DFT results

When CaMg2Pt2 (space group I4/mmm) (on the lattice of CaMg2Au2) is calculated with DFT-r2SCAN, the resistivity from phonons at 300 K (in the basal plane) is 15.10 μΩ cm, the resistivity from phonons at 300 K (along c) is 4.867 μΩ cm, the electron-phonon coupling constant λ is 0.236 and the electrons' mean free path at 300 K is 17.58 nm.

We ran SCAN on Ga$_2$AlPTe$_3$ (space group #8) (remark: doubtful: it includes the strain energy of another functional's geometry) and found that its energy of formation is -0.40 eV/atom.

We ran DFT-PBEsol on Rb$_3$GaH$_6$ (space group #225) and found that its mean electron mass is 0.33 m_e.

We ran DFT-PBEsol on SrCaAuAg (space group #38) and found that its Poisson's ratio (Hill average) is 0.309, its longitudinal speed of sound in a polycrystal is 3.137 km/s, its transverse speed of sound in a polycrystal is 1.650 km/s and its elastic Debye temperature is 182.6 K.

When Pb$_2$HgZn$_3$O$_6$ (space group #156) is calculated with PBEsol+D3(BJ), the energy of formation is -1.04 eV/atom.

We ran MS2 on Hf$_4$C$_2$SiSn (space group #187) and found that its density of states within about 0.2 eV of the Fermi level is 0.307 states/eV per atom.

We ran SevenNet-l3i5 (machine-learned potential) on CaInVF$_6$ (space group #149) and found that its volume is 19.0 Å³/atom.

When Nb3Ge (space group Pm-3m) is calculated with vdW-DF-C09 (remark: doubtful: it includes the strain energy of another functional's geometry), the energy of formation is -0.21 eV/atom.

We ran DFT (LDA) on TiRh5 (space group Cmmm) and found that its volume is 13.4 Å³/atom.

We ran HISS on CH$_2$N$_4$ (space group #1) (at a pressure of 4 GPa) and found that its theoretical band gap is 6.48 eV.

When Cu$_2$Ag$_5$ (space group #12) (with the lattice vectors of Pt$_2$Ag$_5$) is calculated with DFT-r2SCAN, the density of states within about 0.2 eV of the Fermi level is 0.272 states/eV per atom.

When GaAl$_2$As$_3$ (space group #157) is calculated with HLE17, the mean electron mass is 0.11 m_e.

We ran AK13 on NaScBi$_2$O$_6$ (space group #146) (remark: doubtful) and found that its mean electronic relative permittivity is 5.578 and its long-wavelength refractive index (mean over directions) is 2.362.

When Y$_2$ZrP$_3$ (space group #139) (ε$_{biax}$ = -0.5% in the (001) plane) is calculated with DFT-HSE06, the volume is 20.7 Å³/atom.

When Au$_4$GaAl$_3$ (space group #123) is calculated with MACE-MPA-0 (machine-learned potential) (remark: doubtful: the cell is unstable against strain in DFT), the elastic constant C11 is 105.3 GPa, the elastic constant C12 is 78.70 GPa, the elastic constant C13 is 93.36 GPa, the elastic constant C33 is 107.2 GPa and the elastic constant C44 is -9.79 GPa.

We ran PBEsol+DMFT on SrNi$_2$As$_2$ (space group #139) and found that its theoretical band gap is 0.00 eV. In the lab, it shows a band gap of 0 eV (a metal, no gap).

When SrCa$_2$Ga$_3$ (space group #123) is calculated with PET-OMAD-S (machine-learned potential), the volume is 25.0 Å³/atom.

When zinc-blende indium nitride (ε$_{biax}$ = +1.6% in the (001) plane, all other strains zero) is calculated with DFT-PBEsol (remark: without LO-TO splitting), the top optical phonon is 431 cm-1. In the lab, InN (F-43m) shows a highest zone-centre phonon of 457 cm⁻¹ (film, Raman scattering).

When LaAgCdP2 (space group P3m1) is calculated with DFT-r2SCAN, the theoretical band gap is 0.96 eV.

We ran rev-vdW-DF2 on MoRu3Si2 (space group P4/mmm) and found that its density of states within about 0.2 eV of the Fermi level is 0.396 states/eV per atom.

When CdPt$_5$P (space group #123) is calculated with DFT-HSE06 (remark: without LO-TO splitting), the top optical phonon is 328 cm-1.

When Ti$_3$Mo$_2$ (space group #166) is calculated with DFT (LDA), the volume is 15.3 Å³/atom.

When TiVGe (space group I4/mmm) (+1% uniaxial strain along [100]) is calculated with DFT (LDA), the theoretical band gap is 0.00 eV.

When MgAgSe$_2$O$_6$ (space group #12) (ε_[100] = +2.4%, uniaxial) is calculated with r2SCAN-L, the volume is 14.9 Å³/atom.

We ran DFT-PBEsol on TiCo$_2$Al$_3$ (space group #123) and found that its elastic constant C33 is 210.2 GPa, its elastic constant C44 is 139.8 GPa, its Drude plasma energy (mean over directions) is 3.626 eV, its Drude plasma energy (in the basal plane) is 3.667 eV, its Drude plasma energy (along c) is 3.542 eV and its resistivity times mean free path, ρλ (mean over directions) is 14.46 10⁻¹⁶ Ω m².

We ran HISS on Rb$_2$LaScS$_4$ (space group #164) and found that its theoretical band gap is 3.43 eV.

We ran DFT-r2SCAN on Cr6O (space group P-31m) and found that its density of states within about 0.2 eV of the Fermi level is 0.970 states/eV per atom.

When AlBP$_2$ (space group #31) is calculated with PET-OMat-S (machine-learned potential), the volume is 15.9 Å³/atom.

We ran DFT-PBEsol on La$_2$Fe$_2$Al$_2$C (space group #12) (ε$_{biax}$ = +0.8% in the (001) plane) and found that its volume is 18.3 Å³/atom.

We ran DFT-PBEsol on ZrWV$_2$ (space group #225) and found that its elastic constant C44 is 23.27 GPa, its Drude plasma energy (mean over directions) is 7.118 eV, its resistivity times mean free path, ρλ (mean over directions) is 4.475 10⁻¹⁶ Ω m², its Poisson's ratio (Hill average) is 0.409, its longitudinal speed of sound in a polycrystal is 4.827 km/s and its transverse speed of sound in a polycrystal is 1.894 km/s.

We ran DFT-PBEsol on Li$_2$PdH$_4$ (space group #139) and found that its energy of formation is -0.35 eV/atom.

We ran DFT-r2SCAN on rock-salt scandium monosulfide (ε_[001] = -0.75%, uniaxial) (remark: without LO-TO splitting) and found that its top optical phonon is 332 cm-1.